First-principles data

Task: estimate the MACE-MPA-0 (machine-learned potential) result for MgTiO3 (space group Cm).
Answer: mean atomic volume 10.2 Å³ per atom
In the lab, MgTiO3 (R-3) shows a volume of 10.25 Å³/atom (diffraction).

Task: estimate the GGA-PBE result for layered LiTiO$_{2}$ (ε_[1$\bar{1}$00] = -1.6%, uniaxial).
Answer: mean atomic volume 9.2 Å³ per atom

Q: What does GFN1-xTB (tight binding) give for As2 Ga2 In1 P1 (space group P3m1, trigonal) (ε_[11$\bar{2}$0] = +3%, uniaxial)?
A: The mean atomic volume is 24.3 Å³ per atom.

Q: What does GGA-PBEsol give for HgCdSTe (space group R3m)?
A: The mean atomic volume is 29.6 Å³ per atom.

Q: What does GGA-PBEsol give for Ba1 Ga1 Ge1 H1 (space group P3m1, trigonal)?
A: The mean atomic volume is 20.4 Å³ per atom.

Q: What does AM05 give for Al2 Fe1 Mn1 Sn2 (space group P$\bar{4}$m2, tetragonal)?
A: The mean atomic volume is 16.5 Å³ per atom.

Q: What does GGA-PBEsol give for Pb1 Pd1 S2 (space group Imma, orthorhombic) (P = 4 GPa)?
A: The mean atomic volume is 19.7 Å³ per atom.

Task: estimate the MACE-MPA-0 (machine-learned potential) result for tetragonal PtS.
Answer: mean atomic volume 19.1 Å³ per atom
Measurements on it find a volume of 18.36 Å³/atom (diffraction).

Task: estimate the r²SCAN+rVV10 result for Bi1 Ge1 Sb3 Te7 (space group P3m1, trigonal) (biaxially strained by +0.75% in the (0001) plane).
Answer: mean atomic volume 32.4 Å³ per atom

Q: What does GGA-PBEsol give for Cr1 F3 K1 (space group Pm$\bar{3}$m, cubic) (P = 2 GPa)?
A: The mean atomic volume is 13.7 Å³ per atom.
In experiments on Cr1 F3 K1 (I4/mcm) at ambient pressure, the volume is 14.69 Å³/atom (diffraction).

Q: What does GGA-PBEsol give for Al2 O6 Ru1 Sc1 (space group R3, rhombohedral)?
A: The mean atomic volume is 9.7 Å³ per atom.

Task: estimate the rev-vdW-DF2 result for Cl3 Hf1 (space group C2/m, monoclinic).
Answer: mean atomic volume 23.7 Å³ per atom